First-principles data

Within PBE+D3(BJ), ScSbSe2Te (R3m) is found to have a volume per atom of 26.2 A^3/atom.

PtSn (Pm-3m) was studied in SevenNet-l3i5 (machine-learned potential), where its volume per atom equals 19.3 A^3/atom. In experiments on PtSn (P63/mmc), the volume is 19.81 Å³/atom (diffraction).

BN (P63/mmc) was studied in DFT-LDA, where its volume per atom equals 8.7 A^3/atom. When it is measured, the volume is 9.04 Å³/atom (diffraction).

Within GGA-PBE, SnO2 (C2221) is found to have a volume per atom of 23.5 A^3/atom. As measured, SnO2 (P42/mnm) has a volume of 11.91 Å³/atom (diffraction).